First-principles data

InSnBi [P3m1] by r2SCAN -> energy of formation 0.17 eV/atom
B2 MgY [Pm-3m] by r2SCAN -> energy of formation -0.13 eV/atom; vs expt.: formation enthalpy = -25.2 kJ/mol, or -0.1306 eV/atom (powder)